Task: estimate the AM05 result for fluorite ThO<sub>2</sub>.
Answer: lattice constant a 5.566 Å
Experiment gives ThO2 (Fm-3m) a = 5.6 Å.

Task: estimate the PBE result for CsTmCdTe<sub>3</sub> (#63).
Answer: lattice constant a 4.512 Å, lattice constant b 17.374 Å and lattice constant c 11.810 Å
As measured, it has a = 4.457, b = 16.824, c = 11.696 Å (293 K, diffraction, on the paper's own axes).

Q: What does PBE give for rock-salt NaCl?
A: The lattice constant a is 5.693 Å.
When NaCl (Fm-3m) is measured, a = 5.64 Å.

Task: estimate the PBE result for CdSc<sub>2</sub>S<sub>4</sub> (#227).
Answer: lattice constant a 10.822 Å
In the lab, it shows a = 10.726 Å (experimental value from ICSD).

Q: What does revPBE give for Mo (#229)?
A: The lattice constant a is 3.171 Å.
Experimentally, it has a = 3.146 Å (X-ray powder camera).

Q: What does PBE0 give for CsCl-type RhGa?
A: The lattice constant a is 2.999 Å.
In experiments on RhGa (Pm-3m), a = 3.003 Å (diffraction).

Task: estimate the PBE result for Mg<sub>2</sub>Cu (#70).
Answer: lattice constant a 5.278 Å, lattice constant b 9.045 Å and lattice constant c 18.324 Å
As measured, it has a = 9.07 Å (oF48, on the paper's own axes).

Task: estimate the BLYP result for bytízite (Cu<sub>3</sub>SbSe<sub>3</sub>).
Answer: lattice constant a 8.183 Å, lattice constant b 10.743 Å and lattice constant c 7.516 Å
Experiment gives it a = 7.987, b = 10.614, c = 6.837 Å (diffraction, on the paper's own axes).